{"compound": "CaCdAsI", "space_group": "Pmm2", "method": "WC", "volume [Å3/atom]": 37.2}
{"compound": "Al3P2As", "space_group": "P3m1", "system": "(11-20) surface, 5.9 Å film", "method": "DFT (PBE)", "ionization potential (IP) [eV]": 5.48}
{"compound": "InGaSe2", "space_group": "R3m, No. 160", "system": "two-dimensional crystal, 2-layer stack", "method": "r2SCAN+D3(BJ)", "remark": "doubtful", "ionization potential (IP) [eV]": 5.55}
{"compound": "4H-PbI2", "space_group": "P63mc", "system": "Bi substituting for Pb, 1 in 8", "method": "PBE+D3(BJ)", "a-axis lattice constant [Å]": 4.607, "c [Å]": 13.77, "avg. dopant–NN distance (6 neighbors) [Å]": 3.191, "ΔV_atom/V_atom [%]": 0.522}
{"compound": "WS2", "space_group": "P6_3/mmc, No. 194", "system": "two-dimensional crystal, 2-layer stack", "expt.": "WS2 (R3m): electron affinity = 3.62 eV (film, 1 layer, inverse photoemission with UPS)", "method": "r2SCAN+rVV10", "electron affinity (EA) [eV]": 3.95}
{"compound": "PdNb2Se6", "system": "two-dimensional crystal", "method": "DFT (PBE)", "N(E) within ~0.4 eV of E_F [states/eV per atom]": 0.222}
{"compound": "RuBr3", "space_group": "P6_3/mcm, No. 193", "system": "Cl(Br), 1-in-18 replacement", "method": "PBE+D3(BJ)", "a-axis lattice constant [Å]": 6.392, "c [Å]": 5.822, "avg. dopant–NN distance (2 neighbors) [Å]": 2.370, "ΔV_atom/V_atom [%]": -0.663}
{"compound": "ZrO2", "space_group": "P42/nmc", "system": "(100) surface, 3.6 Å film", "expt.": "ZrO2 (tetragonal, P42/nmc): mean surface energy = 0.9 J/m² (powder, nanostructure, surface enthalpy, nanocrystalline, area from XRD crystallite size, oxide melt solution calorimetry)", "method": "r2SCAN meta-GGA", "remark": "doubtful: it includes the strain energy of another functional's geometry", "surface energy γ [J/m2]": 1.03}